{"formula": "AuCo2Sn", "sg": "P-6m2", "case": "substitutional palladium on the gold site (Pd_{Au}), 12.5% Pd", "xc": "GGA-PBE", "density of states within about 0.4 eV of the Fermi level [states/eV per atom]": 1.097, "spin polarisation near the Fermi level [%]": -55.19, "net spin moment of the cell [μB]": 18.67, "largest spin moment on one atom [μB]": 1.190}
{"formula": "ordered NiSn0.25Si0.75", "sg": "Pmm2", "xc": "r²SCAN", "density of states within about 0.4 eV of the Fermi level [states/eV per atom]": 0.306}
{"formula": "CsCl-type ZrRu", "case": "neutral ruthenium-on-zirconium antisite (Ru_{Zr}), 32-atom cell", "xc": "GGA-PBE", "density of states within about 0.4 eV of the Fermi level [states/eV per atom]": 0.511}
{"formula": "Ge", "case": "phosphorus substitutional (P_{Ge}), 1 in 32", "xc": "GGA-PBEsol", "density of states within about 0.4 eV of the Fermi level [states/eV per atom]": 0.136}
{"formula": "C2AsPTe", "case": "two-dimensional (2D) nanosheet", "xc": "GGA-PBEsol", "density of states within about 0.4 eV of the Fermi level [states/eV per atom]": 0.234, "energy of mixing from C2As2Te and C2P2Te as such sheets [meV/atom]": -8.825}
{"formula": "PtSeTe", "sg": "P3m1", "case": "neutral Te vacancy, 27-atom cell", "xc": "GGA-PBE", "density of states within about 0.4 eV of the Fermi level [states/eV per atom]": 0.411}
{"formula": "MgSnN2", "sg": "P-6m2", "xc": "GGA-PBE", "density of states within about 0.4 eV of the Fermi level [states/eV per atom]": 0.078}
{"formula": "alpha-SnO", "sg": "P4/nmm", "case": "substitutional indium on the tin site (In_{Sn}), 12.5% In", "xc": "LDA", "density of states within about 0.4 eV of the Fermi level [states/eV per atom]": 0.119}
{"formula": "TaW3", "sg": "Fm-3m", "xc": "GGA-PBE", "density of states within about 0.4 eV of the Fermi level [states/eV per atom]": 0.400, "shear modulus (Hill average) [GPa]": 121.0, "Young's modulus (Hill average) [GPa]": 317.2, "energy of mixing from Ta and W in the Im-3m structure [meV/atom]": -90.29, "Poisson's ratio (Hill average)": 0.310, "longitudinal speed of sound in a polycrystal [km/s]": 4.893}
{"formula": "CSi5", "sg": "P3m1", "case": "substitutional boron on the silicon site (B_{Si}) (site 2 of 5), 1 in 20", "xc": "r²SCAN", "density of states within about 0.4 eV of the Fermi level [states/eV per atom]": 0.098}
{"formula": "Na2Ti2Sb2O", "sg": "I4/mmm", "xc": "LDA", "density of states within about 0.4 eV of the Fermi level [states/eV per atom]": 0.494}
{"formula": "TaMoS4", "sg": "P-6m2", "case": "Fe substituting for Ta, 1 in 4", "xc": "LDA", "remark": "doubtful", "density of states within about 0.4 eV of the Fermi level [states/eV per atom]": 0.149}
{"formula": "bcc In", "observed": "In (I4/mmm): plasma energy 10.9 eV (unrestricted Drude plus two-Lorentz fit)", "xc": "rSCAN", "density of states within about 0.4 eV of the Fermi level [states/eV per atom]": 0.461, "Drude plasma energy (mean over directions) [eV]": 10.28, "resistivity times mean free path, ρλ (mean over directions) [10⁻¹⁶ Ω m²]": 7.354}
{"formula": "NbWSe4", "sg": "Pmmn", "case": "neutral tungsten-on-niobium antisite (W_{Nb}), 24-atom cell", "xc": "GFN1-xTB (tight binding)", "density of states within about 0.4 eV of the Fermi level [states/eV per atom]": 0.463}
{"formula": "aurostibite (AuSb2)", "case": "substitutional lead on the antimony site (Pb_{Sb}), 1 in 16", "xc": "GGA-PBEsol", "density of states within about 0.4 eV of the Fermi level [states/eV per atom]": 0.412}
{"formula": "TaMoSe4", "sg": "P-6m2", "case": "substitutional arsenic on the selenium site (As_{Se}) (next to 3 Mo), 1 in 16", "xc": "r²SCAN", "density of states within about 0.4 eV of the Fermi level [states/eV per atom]": 0.436}